| crystal | symmetry | case | method | remark | result | experiment |
|---|---|---|---|---|---|---|
| LaPtSbO$_6$ | P312, no. 149 | (11$\bar{2}$0)-oriented surface, 7.9 Å thick | MACE-MPA-0+D3(BJ) (machine-learned potential) | - | surface energy 1.62 J/m2 | - |
| Zr$_2$S$_3$Se | C2/m, no. 12 | two-dimensional (2D) nanosheet, 1-layer-thick film | r2SCAN+D3(BJ) | - | electron affinity 5.20 eV | - |
| CaPt$_4$Au$_8$ | C2/m, no. 12 | - | r²SCAN | - | electronic DOS in a window of about ±0.4 eV centered on the Fermi energy 0.433 states/eV per atom | - |
| FeCo$_4$Al$_5$ | P4/mmm, no. 123 | - | EAM (force field) | - | cell volume per atom 13.1 Å3/atom | - |
| TiMo3Se2Te6 | P3m1 | Sb substituting for Mo (site 2 of 3), 16.7% Sb | LDA | - | electronic DOS in a window of about ±0.4 eV centered on the Fermi energy 0.345 states/eV per atom | - |
| SrY$_2$Sn$_9$ | P4/mmm, no. 123 | Al dopant on a Sn site ($\mathrm{Al_{Sn}}$) (site 1 of 4), 1 in every 18 substituted | r²SCAN | - | average distance from the dopant site to its 12 nearest neighbors 3.345 Å; ΔV/V (per-atom volumes) -1.297 % | - |
| ScGaO$_3$ | R3, no. 146 | neutral Ga on the Sc site ($\mathrm{Ga_{Sc}}$) (site 1 of 2), supercell size: 40 atoms, reference: pure elements | r2SCAN+rVV10 | - | defect formation energy 4.12 eV | - |
| CaZnSn | F$\bar{4}$3m, no. 216 | neutral Ca on the Sn site ($\mathrm{Ca_{Sn}}$), supercell size: 24 atoms, reference: pure elements | GGA-PBEsol | - | defect formation energy 2.56 eV | - |
| delafossite copper(I) gallium oxide | - | Mn dopant on a Cu site ($\mathrm{Mn_{Cu}}$), doped with 14.3% manganese | M08-HX | doubtful | theoretical maximum gap around the Fermi energy 3.480 eV | undoped CuGaO2 (R-3m): band gap 2.55 eV (powder, optical absorption) |
| Sr$_2$GeAsSb | P$\bar{1}$, no. 2 | - | SG4 | - | electronic DOS in a window of about ±0.4 eV centered on the Fermi energy 0.193 states/eV per atom | - |
| fcc yttrium(II) hydride | - | - | LDA | - | cell volume per atom 11.1 Å3/atom | volume 12.02 Å³/atom (diffraction) |
| TaWN | P4/nmm, no. 129 | Zr dopant on a Ta site ($\mathrm{Zr_{Ta}}$), 1 in every 8 substituted | HSE06 | - | substitutional energy -1.24 eV | - |